First-principles data

With optB88-vdW, we obtain for tetragonal LaMgGe2 (P4/mmm) an atomic volume of 23.5 Å^3/atom.
Calculations on rhombohedral In5N2PAs2 (R3m) (+0.8% isotropic strain within the (0001) plane) with DFT-r2SCAN yield an atomic volume of 22.6 Å^3/atom.
Calculations on trigonal B4P3Sb (P3m1) (uniaxial strain ε = -0.5% along [1-100]) with PBEsol+D3(BJ) yield an atomic volume of 12.7 Å^3/atom.
Calculations on rhombohedral Zn3Cd4S5Te2 (R3m) (under an applied pressure of 4.5 GPa) with Stillinger-Weber (force field) yield an atomic volume of 23.5 Å^3/atom.
As measured, RuAl (Pm-3m) has a volume of 13.39 Å³/atom (diffraction). Calculations on B2 RuAl (Pm-3m) with TM yield an atomic volume of 13.2 Å^3/atom.
With DFT (LDA), we obtain for zinc-blende magnesium selenide (F-43m) (+1.2% isotropic strain within the (001) plane) an atomic volume of 25.5 Å^3/atom.
Calculations on trigonal SrNa2Se2 (P-3m1) with DFT-HSE06 yield an atomic volume of 27.8 Å^3/atom.
Calculations on chalcopyrite ZnSiSb2 with rev-vdW-DF2 yield an atomic volume of 28.6 Å^3/atom.
With DFT-r2SCAN, we obtain for rhombohedral YLaSeS (R3m) an atomic volume of 24.7 Å^3/atom.
With PBEsol+D3, we obtain for tetragonal MgCaSb (I4/mmm) an atomic volume of 25.4 Å^3/atom.
With PET-MAD-S 1.6 (machine-learned potential), we obtain for tetragonal SrCs2F4 (I4/mmm) an atomic volume of 24.0 Å^3/atom.
Calculations on monoclinic Pb4Se2STe (Cm) with r2SCAN+rVV10+SOC yield an atomic volume of 29.3 Å^3/atom.
With r2SCAN+D3(BJ)-ATM, we obtain for rhombohedral ZnHg3Se3Te (R3m) an atomic volume of 28.7 Å^3/atom.
With DFT-r2SCAN, we obtain for Ti2GaO (R3m) an atomic volume of 12.7 Å^3/atom.
Calculations on rhombohedral zirconium disulphide (R-3m) with rev-vdW-DF2 yield an atomic volume of 22.8 Å^3/atom.
Calculations on tetragonal MgSe2 (I4/mcm) with DFT-r2SCAN yield an atomic volume of 21.0 Å^3/atom.
Calculations on tetragonal Ru2VTa (P4/mmm) with DFT-PBEsol yield an atomic volume of 14.4 Å^3/atom.
Calculations on monoclinic Ga2Se2S (Cm) with r2SCAN+rVV10 yield an atomic volume of 22.2 Å^3/atom.
With DFT-HSE06, we obtain for tetragonal ScSbO4 (I4_1/a) an atomic volume of 11.1 Å^3/atom.
With DFT-PBEsol, we obtain for hexagonal AlGaAg2Zr2 (P-6m2) an atomic volume of 17.9 Å^3/atom.
With DFT (LDA), we obtain for Bi2SSe2 (R-3m) an atomic volume of 26.3 Å^3/atom.
With DFT-HSE06, we obtain for YTaGe (P4/nmm) an atomic volume of 21.1 Å^3/atom.
With DFT-PBEsol, we obtain for Ni3Ag (Pmm2) an atomic volume of 12.0 Å^3/atom.
With Tersoff (force field), we obtain for SiGe2 (C2221) an atomic volume of 20.5 Å^3/atom.
Calculations on monoclinic silicon monoarsenide with HSE06+D3(BJ) yield an atomic volume of 21.2 Å^3/atom.
Calculations on monoclinic Pb4STe3 (C2/m) with PET-OMat-S (machine-learned potential) yield an atomic volume of 33.2 Å^3/atom.
With DFT (LDA), we obtain for triclinic GaBr2I (P-1) (under an applied pressure of 2 GPa) an atomic volume of 27.7 Å^3/atom.
With DFT-HSE06, we obtain for tetragonal AlGa2AgLa (I-4m2) an atomic volume of 20.6 Å^3/atom.
Calculations on rhombohedral Rb4STe (R-3m) with DFT-HSE06 yield an atomic volume of 45.6 Å^3/atom.
Calculations on tetragonal CdHf (P4/nmm) with DFT-PBEsol yield an atomic volume of 20.6 Å^3/atom.
Calculations on BeAl2Te3Se (P1) (+1.5% uniaxial strain along [100]) with DFT (LDA) yield an atomic volume of 26.2 Å^3/atom.
Calculations on hexagonal GaOsZr (P-62m) with BEEF-vdW yield an atomic volume of 16.8 Å^3/atom.